Computed values

DFT-r2SCAN gives the (11-21) surface of SrPd2Ag3 (space group P6/mmm) an OH adsorption energy (r2SCAN) of -0.82 eV, an OOH adsorption energy (r2SCAN) of 2.53 eV and an OH adsorption energy minus OOH adsorption energy with the r2SCAN meta-GGA functional of -3.354 eV. DFT-HSE06 predicts that As4 Ga2 Sr3 (space group C2/c, #15) has a calculated E_gap of 1.36 eV. DFT-HSE06 gives Ca3 Co1 O6 Sc1 (space group R3̄c, #167) a calculated E_gap of 4.64 eV. r²SCAN+rVV10 predicts that Ir1 P3 Si3 (space group P1, #1) has a modulus of elasticity in shear of 104 GPa and an E of 253 GPa. DFT-PBEsol gives a (110) slab of Cr3 N1 Rh1 (space group Pm3̄m, #221) an E_surf of 2.74 J/m². DFT-r2SCAN gives W2Co21B6 (space group Fm-3m) a bulk modulus B of 251 GPa. DFT-r2SCAN predicts that Cd5 Ti1 (space group Cmmm, #65) has a cell volume per atom of 20.3 Å³ per atom. DFT-r2SCAN gives Ge4 La2 Mn3 Zn1 (space group P4̄m2, #115) a crystal density of 6.73 g cm⁻³, an E_compound − E_competing phases of -3 meV per atom, a cohesive energy (E_coh) of 4.08 eV atom⁻¹ and a total DOS at the Fermi energy of 0.26 per eV per atom. optB86b-vdW predicts that Sc1 Se3 (space group P2₁/m, #11) has a cell volume per atom of 23.1 Å³ per atom. DFT-r2SCAN predicts that orthorhombic BiCrO₃ has a cell volume per atom of 11.6 Å³ per atom. Measurements on BiCrO3 (C2/c) find a volume of 11.79 Å³/atom (130 K, diffraction). r²SCANh predicts that As2 Co1 O6 (space group P3̄1m, #162) has a calculated E_gap of 3.49 eV. HSE06+D3 predicts that CsLaZnTe3 (space group Cmcm) has a cell volume per atom of 36.0 Å³ per atom. In the lab, it shows a volume of 37.97 Å³/atom (153 K, diffraction). r²SCAN+rVV10 predicts that Sc4SbS3 (space group C2/m) has a cell volume per atom of 19.3 Å³ per atom. r²SCAN+rVV10 predicts that Ho6P5 (space group C2/m) has a crystal density of 7.32 g cm⁻³, an E_compound − E_competing phases of 3 meV per atom and a total DOS at the Fermi energy of 0.22 per eV per atom. DFT-r2SCAN gives ThCo (space group Cmcm) a modulus of elasticity in shear of 23 GPa and an E of 63 GPa. PET-MAD predicts that a (201̄) slab of C1 N2 Sc6 (space group C2/m, #12) has an adsorption energy of intact N₂ from a machine-learned potential, with geometries optimized by the same potential of -3.11 eV.